* tetragonal ordered Sc$_{0.25}$Ga$_{0.5}$Al$_{0.25}$N (No. 111), -2.4% (100) biaxial strain: mTASK calculated band gap E$_{g}$ 3.7 eV
* tetragonal Tl$_{2}$ZnSe$_{4}$ (No. 111): PBEsol+D3(BJ) (remark: doubtful: the gap is so narrow that the bands may be crossed or inverted) calculated band gap E$_{g}$ 0.1 eV
* orthorhombic TaSi (No. 62): HSE06 calculated band gap E$_{g}$ 0.0 eV
* La2ScAlO6 (P-6m2): HSE06 calculated band gap E$_{g}$ 2.9 eV
* hexagonal Zn$_{6}$AgPd$_{2}$ (No. 189): r2SCAN calculated band gap E$_{g}$ 0.0 eV
* tetragonal NbAlSr$_{2}$O$_{6}$ (No. 87), uniaxial [110] strain of +2.4%: BEEF-vdW (remark: doubtful) calculated band gap E$_{g}$ 2.9 eV
* Bi2Ti4O11 (C2/m), +1% uniaxial strain along [010], other dimensions held: HSE12 calculated band gap E$_{g}$ 4.0 eV [experimental value: unstrained Bi2Ti4O11 (monoclinic, C2/c): optical gap 3.24 eV (powder, UV-Vis diffuse reflectance)]
* TiNbVW (F-43m), -1.5% biaxial strain in the (001) plane: WC calculated band gap E$_{g}$ 0.0 eV
* NaAuS2 (C2/m): B1WC calculated band gap E$_{g}$ 0.9 eV
* orthorhombic Ga$_{3}$Ti$_{2}$N$_{5}$ (No. 44), using the Sc$_{2}$Ga$_{3}$N$_{5}$ cell parameters: PBEsol calculated band gap E$_{g}$ 0.0 eV
* beta-AgMgSb (No. 129), +2.25% (100) biaxial strain: r2SCAN calculated band gap E$_{g}$ 0.0 eV [experimental value: unstrained AgMgSb (I-4c2): band gap 0.16 eV (estimate from experiment)]
* orthorhombic AgPdRhTa (No. 47): optPBE-vdW calculated band gap E$_{g}$ 0.0 eV
* Heusler SnRu$_{2}$Zr, -0.5% (001) biaxial strain: PBEsol calculated band gap E$_{g}$ 0.0 eV
* SiP (R-3m): HSE06+D3(BJ) calculated band gap E$_{g}$ 1.0 eV [experimental value: SiP (Cmc21): band gap 1.71 eV]
* hexagonal GaCuZr$_{4}$C$_{2}$ (No. 187), using the Ti$_{4}$CuGaC$_{2}$ cell parameters: r2SCAN calculated band gap E$_{g}$ 0.0 eV
* rhombohedral TaSe$_{2}$ (No. 166), uniaxial [11$\bar{2}$0] strain of -2.25%, laterally clamped: HSE06+D3(BJ) calculated band gap E$_{g}$ 0.0 eV [experimental value: unstrained TaSe2 (P63/mmc): band gap 0 eV (a metal, no gap)]
* tetragonal RuNiSrGe$_{2}$ (No. 119), under biaxial strain of +3% in the (001) plane, other dimensions fixed: rMS-RPBEl calculated band gap E$_{g}$ 0.0 eV
* zinc-blende Sn$_{0.5}$Ge$_{0.5}$, +3% (001) biaxial strain: HSE06 (remark: doubtful) calculated band gap E$_{g}$ 0.4 eV
* orthorhombic ordered Mg$_{0.5}$Cd$_{0.25}$Zn$_{0.25}$Se (No. 25): r2SCAN calculated band gap E$_{g}$ 2.2 eV
* tetragonal Al$_{6}$Cu$_{2}$RhPt$_{3}$ (No. 107), -2% (001) biaxial strain: r2SCAN+D3(BJ) calculated band gap E$_{g}$ 0.0 eV
* InAlPSb (Pmm2), -3% biaxial strain in the (001) plane: HSE06 calculated band gap E$_{g}$ 0.8 eV
* cubic ordered InP$_{0.875}$As$_{0.125}$ (No. 216): vdW-DF3-opt2 calculated band gap E$_{g}$ 0.3 eV
* orthorhombic ordered Mg$_{0.5}$Zn$_{0.5}$O (No. 59): B1WC calculated band gap E$_{g}$ 3.9 eV [experimental value: Mg0.5Zn0.5O (alloy): band gap 4.5 eV (film)]
* hexagonal AlAg$_{6}$Mg (No. 187): HISS calculated band gap E$_{g}$ 0.0 eV